Simulation summary

Ag2Al2SSe3 [C2, No. 5], ε_[100] = +1.2%, uniaxial by HSE12 => calculated band gap 2.83 eV
LiZrPtTl [F-43m, No. 216] by HSE06 hybrid DFT => calculated band gap 1.29 eV
In2AgZn [Pm, No. 6] by DFT-LDA => mean atomic volume 19.6 Å^3/atom
Ag2InAlO2Se2 [P1] by GGA-PBEsol (remark: doubtful: it relaxed to a cell whose proportions differ from the given one's by over 8%) => formation energy per atom -0.87 eV atom⁻¹
Cs2PtI6 [Fm-3m, No. 225] by GGA-PBEsol (remark: without LO-TO splitting) => top zone-centre optical mode 181 1/cm [expt.: highest zone-centre phonon = 180 cm⁻¹ (powder, far-infrared ATR-FTIR)]
NbPtCu4 [F-43m, No. 216], (110)-plane biaxial strain: -0.8% by r2SCAN meta-GGA => density of states within about 0.2 eV of the Fermi energy 0.572 states/eV per atom, ΔE vs. the undeformed cell 1.832 meV/atom, average in-plane stress (tensile positive) -2.910 GPa
HfTa2Mo [P4/mmm], on the lattice of TiTa2Mo by GGA-PBEsol => basal-plane ρe-ph at room temperature 16.99 μΩ-cm, c-axis resistivity due to electron-phonon scattering at room temperature 23.14 μΩ-cm, λep 0.843, electron mean free path (EMFP) at room temperature 3.386 nm
Zr3In2Zn [P4/mmm] by GGA-PBEsol (remark: without LO-TO splitting) => top zone-centre optical mode 197 1/cm
WMoPt4 [P4/mmm, No. 123] by PBEsol+SOC => density of states within about 0.2 eV of the Fermi energy 0.682 states/eV per atom
Cd6HgSe3Te4 [R3m, No. 160] by HISS => conduction-band effective mass 0.10 m_e
Si2CN4 [Aea2, No. 41] by HSE06 hybrid DFT => calculated band gap 5.77 eV
GaAl2As3 [Pmn21, No. 31] by r2SCAN meta-GGA => harmonic mean of the directional hole effective masses 0.221 m_e
Cd4SeS3 [P-43m, No. 215] by Stillinger-Weber (force field) => enthalpy of mixing ΔH_mix from the F-43m end members CdS and CdSe 4.061 meV/atom
CsCl-type CsI [Pm-3m, No. 221], at 0.5 GPa by r2SCAN meta-GGA => mean atomic volume 47.3 Å^3/atom [expt.: CsI (Pm-3m) at ambient pressure: volume = 47.62 Å³/atom (diffraction)]
MgHgS2 [P-4m2, No. 115] by PET-OMAD-S (machine-learned potential) => mean atomic volume 23.8 Å^3/atom
Li6S2Se [I4/mmm, No. 139] by DFT-LDA => lowest zone-center optical phonon frequency (negative if imaginary) 117.2 1/cm
Al2B4N3P3 [C222, No. 21] by WC => calculated minimum direct band gap 0.535 eV
Ag3AuSe2 [R32, No. 155], ε_[11-20] = +2%, uniaxial by r2SCAN-L (remark: doubtful: the gap is so narrow that the bands may be crossed or inverted) => calculated minimum direct band gap 0.535 eV [expt.: unstrained Ag3AuSe2 (I4132): band gap = 0.9 eV (powder, diffuse reflectance)]
BaAg2Si2 [I4/mmm, No. 139] by GGA-PBEsol => density of states within about 0.2 eV of the Fermi energy 0.363 states/eV per atom
pyrite FeS2, at 5 GPa by GGA-PBEsol => mean atomic volume 12.3 Å^3/atom [expt.: FeS2 (Pa-3) at ambient pressure: volume = 13.25 Å³/atom (295 K, diffraction)]
BaIrRhB2 [I-4m2, No. 119] by HSE06 hybrid DFT => lowest zone-center optical phonon frequency (negative if imaginary) 75.38 1/cm
Co2Fe [C2/c, No. 15], ε_[010] = +2.4%, uniaxial by EAM (force field) => lowest zone-center optical phonon frequency (negative if imaginary) 111.5 1/cm
YTlGeBr6 [P312, No. 149] by GGA-PBEsol => c13 11.79 GPa, c33 13.78 GPa, c44 7.14 GPa, νH 0.340, longitudinal sound velocity vl (polycrystalline) 2.278 km s⁻¹, transverse sound velocity vt of the polycrystalline aggregate 1.122 km s⁻¹
Sc3TiCu4 [P4/mmm] by HSE06 hybrid DFT => net spin moment 0.22 μB per atom